DFT results

PBE+D3(BJ) gives NbFeSe4 (space group Cm, No. 8) ((100) plane strained biaxially by -1%) a density of states at the Fermi level of 0.330 states/eV per atom, a strain energy E_s of 2.125 meV/atom and an average in-plane stress (tensile positive) of -1.742 GPa.
PET-OMat-S (machine-learned potential) predicts that Ni2PtPd (space group R-3m, No. 166) has a ΔE_f of 0.0 eV/atom.
EAM (force field) predicts that hexagonal close-packed elemental silver ((0001) plane strained biaxially by -3%) has a lowest optical phonon frequency at Γ (imaginary shown as negative) of 66.47 cm^-1.
DFT (PBEsol) predicts that AlIn2SbAs2 (space group Imm2, No. 44) has a lowest optical phonon frequency at Γ (imaginary shown as negative) of 50.37 cm^-1.
PBE0@PBE gives Mg3CTe (space group Pm-3m, No. 221) ((001) plane strained biaxially by -0.8%) a calculated bandgap of 2.0 eV.
DFT (PBEsol) predicts that GaIn7NSb7 (space group Cm, No. 8) has an average distance from the N site to its 4 nearest neighbors of 2.259 Å.
PET-MAD-S 1.6 (machine-learned potential) predicts that Al4LuSrGe4 (space group P2/m, No. 10) has a Voigt–Reuss–Hill shear modulus of 37.41 GPa and a Hill-averaged Young's modulus of 94.49 GPa.
EAM (force field) gives Pd3Co5Fe8 (space group Cmm2, No. 35) ((001) plane strained biaxially by -1.5%) (remark: doubtful: it relaxed to a cell whose proportions differ from the given one's by over 8%) a strain energy E_s of 5.905 meV/atom and an average in-plane stress (tensile positive) of -5.445 GPa.
PET-MAD-S 1.6 (machine-learned potential) predicts that ordered Sc0.75Ga0.25N (space group Pm, No. 6) (remark: without LO-TO splitting) has a highest-frequency Γ mode without LO–TO splitting of 657 cm^-1.
revPBE predicts that NbTiO4 (space group Cmmm, No. 65) has a calculated bandgap of 0.0 eV.
DFT (PBEsol) gives MoTiN2 (space group C2/m, No. 12) ((100) plane strained biaxially by +0.8%) a calculated bandgap of 0.0 eV.
DFT (PBEsol) gives ordered Hf0.5Zr0.5O2 (space group I41/a, No. 88) (+2.4% uniaxial strain parallel to [001]) an atomic volume of 11 Å³ per atom.
r2SCAN+rVV10 predicts that niobium diselenide (space group P63/mmc, No. 194) has a ΔE_f of -1.0 eV/atom.
DFT (r2SCAN) predicts that AlGa2ScO6 (space group Cm, No. 8) (remark: doubtful) has a hole effective mass (harmonic mean over directions) of 4.505 m₀.
DFT (PBEsol) gives ordered CaHf0.5Zr0.5O3 (space group P4/mmm, No. 123) a lowest optical phonon frequency at Γ (imaginary shown as negative) of -174.4 cm^-1.
PBE0 predicts that Pb3HfZr2O9 (space group Cmmm) (on the lattice of Pb3HfTi2O9) has a calculated bandgap of 4.2 eV.
DFT (LDA) predicts that TiCs4Se4 (space group P-43m, No. 215) has a ΔE_f of -1.2 eV/atom.
PBE+SOC gives delta-niobium mononitride an atomic volume of 11 Å³ per atom. As measured, it has a volume of 10.57 Å³/atom (diffraction).
PET-MAD-S 1.6 (machine-learned potential) gives Cd2CaSb2 (space group P-3m1, No. 164) a Voigt–Reuss–Hill shear modulus of 21.27 GPa, a Hill-averaged Young's modulus of 54.62 GPa, an elastic modulus C11 of 79.31 GPa, an elastic modulus C12 of 29.56 GPa, an elastic modulus C13 of 23.39 GPa and an elastic modulus C33 of 69.35 GPa.
DFT (PBE) predicts that Al3YO6 (space group C2/m, No. 12) ((001) plane strained biaxially by -1.5%) has an atomic volume of 11 Å³ per atom.
PET-OMat-S (machine-learned potential) predicts that HfTi2CN2 (space group P3m1, No. 156) (remark: without LO-TO splitting) has a highest-frequency Γ mode without LO–TO splitting of 627 cm^-1.
LAK predicts that AlNdGe (space group I41md, No. 109) has a net magnetization of 1.1 μ_B/atom. Experimentally, it has a saturation moment per atom of 0.9367 μB (tetragonal LaPtSi type, 1.8 K, high-field magnetisation).
LAK gives ordered SrTi0.5Zr0.5O3 (space group P4/mmm, No. 123) a calculated bandgap of 2.4 eV.
PBE+D3 gives ordered GeS1.75Se0.25 (space group P3m1, No. 156) ((0001) plane strained biaxially by +3%) (remark: doubtful: the gap is so narrow that the bands may be crossed or inverted) a calculated direct gap E_g,dir of 0.615 eV.
DFT (PBEsol) predicts that a 2D sheet of tungsten disulphide has a work function of 5.6 eV.
DFT (PBE) gives BTO (space group P4mm, No. 99) (with the lattice vectors of PbTiO3) a bulk modulus K of 68 GPa. Experimentally, unstrained BaTiO3 (P4mm) has a bulk modulus of 161.92 GPa.
hybrid DFT (HSE06) gives spinel magnesium ferrite (remark: not the ground state) a net magnetization of 1.4 μ_B/atom. Experimentally, MgFe2O4 (Fd-3m) has a saturation moment per atom of 0.157 μB (spinel, extrapolated to 0 K).
r2SCAN+D3(BJ) predicts that Janus SnSSe (space group P3m1, No. 156) has an atomic volume of 25 Å³ per atom.
PET-OMat-S (machine-learned potential) predicts that Hf5Ta3Si8 (space group Pmm2, No. 25) (remark: without LO-TO splitting) has a highest-frequency Γ mode without LO–TO splitting of 358 cm^-1.
HSE06@PBE predicts that ordered Si1.25Ge1.75P4 (space group P1, No. 1) has a calculated direct gap E_g,dir of 0.918 eV.
PBE+U predicts that V4BaRb2O12 (space group P4/mmm, No. 123) has a net magnetization of 0.0 μ_B/atom.
PET-OMAD-S (machine-learned potential) gives ordered Sn0.5GeSi1.5N4 (space group Pm, No. 6) ((001) plane strained biaxially by +1.2%) an atomic volume of 12 Å³ per atom.